Computed values

Formula, Space group, Case, measured, Theory, Cell volume per atom [Å³/atom]
SnInCu, P4mm, at 4 GPa, -, MACE-MPA-0 (machine-learned potential), 20.4
C6H11NSe5, P1, at 8 GPa, -, HSE06+D3, 9.8
C10H10Br2N2, P-1, at 2 GPa, -, r2SCAN+D3(BJ), 10.3
LiAu7, I4/mmm, -, -, r²SCAN, 17.0
MoP2, Cmc21, at 9 GPa, -, BEEF-vdW, 14.1
Pd6Pt2Fe, C2/m, -, -, GGA-PBEsol, 14.4
gallium sesquiselenide, P61, -, Ga2Se3 (Cc): volume = 24.56 Å³/atom (diffraction), r²SCAN, 25.3
In7N2PAs4, Imm2, at 1.5 GPa, -, PET-OMAD-S+D3(BJ) (machine-learned potential), 22.5
Ru3CoW, Cm, -, -, vdW-DF3-opt1, 13.3
Co2Fe, I4/mcm, -, -, GGA-PBEsol, 11.0
Al2SbP, I-42d, at 0.5 GPa, -, r²SCAN, 25.6
C4H10N2O2, Pnma, (100) in-plane biaxial strain of -0.8%, "unstrained C4H10N2O2 (Pnma): volume = 10.03 Å³/atom (293 K, diffraction)", HSE06+D3, 9.3
CrTa2, I4/mmm, -0.5% strain applied along the [110] axis, -, HSEsol+SOC, 15.5
Zn5Hg3S5Se3, P3m1, (0001) in-plane biaxial strain of -0.5%, -, MACE-MPA-0 (machine-learned potential), 23.7
Al4CoPt2Ag, Cmmm, -, -, r²SCAN, 14.0
Bi3SbS2Te4, R3m, (0001) in-plane biaxial strain of -3.6%, -, rev-vdW-DF2, 30.0